{"formula": "TaNbRu", "sg": "I4mm", "xc": "r²SCAN+SOC", "average volume per atom [Å^3/atom]": 16.5}
{"formula": "LiCuGa2Se4", "sg": "I-42m", "xc": "sX-LDA", "average volume per atom [Å^3/atom]": 21.6}
{"formula": "BaCuP", "sg": "P63/mmc", "xc": "PET-OMAD-S (machine-learned potential)", "average volume per atom [Å^3/atom]": 22.5}
{"formula": "ordered Cs1.5Rb0.5CuP", "sg": "Pm", "xc": "r²SCAN+D4+SOC", "average volume per atom [Å^3/atom]": 31.7}
{"formula": "TiSnTeSSe2", "sg": "P1", "xc": "r2SCAN", "average volume per atom [Å^3/atom]": 31.6}
{"formula": "HfTi2Ru", "sg": "P4/mmm", "xc": "PET-OMat-S (machine-learned potential)", "average volume per atom [Å^3/atom]": 17.0}
{"formula": "SiS2", "sg": "Pna21", "xc": "LDA", "average volume per atom [Å^3/atom]": 20.4, "experimental value": "SiS2 (I-42d): volume 21.34 Å³/atom (diffraction)"}
{"formula": "Hg5S2Te3", "sg": "R3m", "xc": "r2SCAN", "average volume per atom [Å^3/atom]": 31.6}
{"formula": "GeTiO4", "sg": "Cmmm", "xc": "rigid-ion Morse (force field)", "average volume per atom [Å^3/atom]": 9.9}
{"formula": "Hg2SSe", "sg": "I-42d", "xc": "SCAN+rVV10", "average volume per atom [Å^3/atom]": 27.1}
{"formula": "1T-PtS2", "sg": "P-3m1", "case": "+3% biaxial strain in the (10-10) plane", "xc": "SevenNet-l3i5+D3(BJ) (machine-learned potential)", "average volume per atom [Å^3/atom]": 18.4, "experimental value": "unstrained PtS2 (P-3m1): volume 18.26 Å³/atom (diffraction)"}
{"formula": "Ni3InSn2", "sg": "P6/mmm", "xc": "LDA", "average volume per atom [Å^3/atom]": 16.2}
{"formula": "rutile ZnF2", "sg": "P42/mnm", "xc": "PET-MAD-S 1.6 (machine-learned potential)", "average volume per atom [Å^3/atom]": 11.5, "experimental value": "volume 11.56 Å³/atom (diffraction)"}
{"formula": "Ba2SrLa3Ca6", "sg": "I4mm", "case": "+1.5% biaxial strain in the (110) plane", "xc": "PBEsol", "average volume per atom [Å^3/atom]": 43.1}
{"formula": "Ca2Nb2O7", "sg": "C2/m", "xc": "PET-OMAD-S (machine-learned potential)", "average volume per atom [Å^3/atom]": 15.8, "experimental value": "Ca2Nb2O7 (Pna21): volume 12.72 Å³/atom (diffraction)"}
{"formula": "AlP", "sg": "P42/mnm", "case": "+1% biaxial strain in the (100) plane", "xc": "r2SCAN", "average volume per atom [Å^3/atom]": 21.6}